Calculated properties

Nb12 Ta2 Ti1 [I4/m], uniaxial [001] strain of -0.75% by r²SCAN -> V/N 17.9 Å³ per atom
PdTe (palladium monotelluride) [Fm-3m] by r²SCAN -> bulk modulus B0 103 GPa
Mg3 Pd2 Y1 [P6/mmm], in the YNi2Mg3 lattice by HSE03 -> D(E) averaged from about 0.2 eV below to about 0.2 eV above EF 0.470 states/eV per atom
ordered Mo0.5W0.5Ir2In [P4/mmm] by r²SCAN -> D(E) averaged from about 0.2 eV below to about 0.2 eV above EF 0.468 states/eV per atom
Mn1 O6 Re1 Sr2 [Fm-3m], at 8 GPa by r²SCAN (remark: doubtful) -> D(E) averaged from about 0.2 eV below to about 0.2 eV above EF 0.354 states/eV per atom, spin polarisation near the Fermi level -20.07 %, max. atomic spin moment ms 3.172 Bohr magnetons
Ag1 Cu2 O4 [P-1], P-1-ordered, unlike-pair fraction 67% by PBEsol+DMFT -> calculated E_gap 0.00 eV
Br6 Pt1 Sr1 [R-3], in the SrNiBr6 lattice by r²SCAN -> GH 12.13 GPa, Young's modulus (Voigt–Reuss–Hill average) 32.71 GPa, elastic modulus C11 55.10 GPa, elastic modulus C12 26.67 GPa, elastic modulus C13 26.70 GPa
ordered Cd0.6Zn0.4Te0.8Se0.2 [Cm], at 6 GPa by Stillinger-Weber (force field) -> V/N 27.4 Å³ per atom
Ga1 Re5 [Cmmm], in the Mn5Ga lattice by PBEsol -> D(E) averaged from about 0.2 eV below to about 0.2 eV above EF 0.584 states/eV per atom
C3H5N5 [P21/c] by PET-OMat-S+D3(BJ) (machine-learned potential) (remark: without LO-TO splitting) -> ω_max(Γ) 3087 cm^-1
IrPtPd4Au2 [I4/mmm] by LDA (remark: doubtful: the average over energy may be far from the value at the Fermi level itself, and can even change the other way) -> D(E) averaged from about 0.2 eV below to about 0.2 eV above EF 1.331 states/eV per atom
TlRbLa2O4 [P-6m2], on the lattice of CsRbLa2O4 by HSE06 -> calculated smallest valence-to-conduction band gap at the same k-point 2.964 eV
D019 WCo3 [P6_3/mmc] by HSE06 -> D(E) averaged from about 0.2 eV below to about 0.2 eV above EF 0.236 states/eV per atom, spin polarisation near the Fermi level -15.56 %, max. atomic spin moment ms 1.172 Bohr magnetons
delafossite CuGaO2 [R-3m] by evGW0@PBEsol -> calculated smallest valence-to-conduction band gap at the same k-point 3.380 eV; vs measured: CuGaO2 (Pna21): band gap 1.47 eV (powder, diffuse reflectance absorption edge)
Mo1 N4 Zr4 [I4/m], under biaxial strain of +1.5% in the (001) plane, other dimensions fixed by LDA -> calculated E_gap 0.00 eV
Hf2 Pb3 S7 [I4/mmm] by vdW-DF -> calculated E_gap 0.70 eV
Al1 Ta5 [Cmmm], uniaxial strain ∥ [010]: +2.25%, transverse dimensions constant by r²SCAN -> average nearest-neighbor distance 2.835 Å, shortest center-to-vertex distance in the Ta coordination polyhedron 2.826 Å, maximum first-shell bond length around tantalum 3.443 Å
C2H8FN4O4P [Cc], at 3 GPa by PET-MAD-S 1.6+D3(BJ) (machine-learned potential) -> softest optical mode frequency at q = 0 (negative if unstable) 37.11 cm^-1
stannite Cu2HgSnS4, at 6 GPa by HSE06 -> calculated E_gap 0.88 eV; vs measured: Cu2HgSnS4 (I-42m) at ambient pressure: band gap 0.83 eV (powder, UV/Vis/NIR diffuse reflectance)
Ba2FeNbO6 (barium iron niobate) [P4/mmm], input structure in space group P4/mmm by PBEsol -> net magnetization 0.38 μB per atom
Pb2 S3 Sn1 [Amm2], uniaxial [001] strain of -0.5% by r²SCAN+rVV10 -> calculated smallest valence-to-conduction band gap at the same k-point 0.928 eV
Ca3 Mg1 O12 [C2] by r²SCAN -> me* 1.94 m_0
Pd3 Sn1 [Fm-3m] by SevenNet-l3i5 (machine-learned potential) (remark: doubtful: the cell is unstable against strain in DFT) -> elastic modulus C11 128.3 GPa, elastic modulus C12 157.4 GPa, elastic modulus C44 55.44 GPa
Ba1 Rh1 Si1 [P2_13] by optB88-vdW -> calculated E_gap 0.00 eV
ordered In0.75Ga0.25As0.25Sb0.75 [R3m], under biaxial strain of +1.6% in the (10-10) plane, other dimensions fixed by BEEF-vdW -> strain energy 4.574 meV per atom, average in-plane stress (σxx + σyy)/2 (tensile > 0) 1.332 GPa
Mg4 Nb2 O9 [P3] by HSEsol (remark: doubtful: it includes the strain energy of another functional's geometry) -> relative energy vs. P-3c1 ordering 106.9 meV per atom
B1 In3 P2 Sb2 [Pm] by MS1 -> D(E) averaged from about 0.2 eV below to about 0.2 eV above EF 0.389 states/eV per atom
Se8 Sn1 Ta2 Ti1 [P2/m] by BEEF-vdW -> D(E) averaged from about 0.4 eV below to about 0.4 eV above EF 0.407 states/eV per atom
Al1 Co1 Sc2 [P4/mmm], in the Sc2CoIn lattice by HSE06 -> net magnetization 0.26 μB per atom
Ca2 Ir4 Si3 Zn1 [P-4m2] by PBEsol -> enthalpy of formation -0.80 eV per atom
Mg2 Ni9 Sc1 [R-3m], biaxially strained by +2% in the (0001) plane by PBEsol+DMFT -> long-time d-shell moment in the paramagnet (maximum over sites) 0.176 Bohr magnetons, max. d-shell μ_inst 1.002 Bohr magnetons, quasiparticle mass enhancement 1.785
CoAu2Ni3Si6 [P4mm] by r²SCAN -> V/N 13.0 Å³ per atom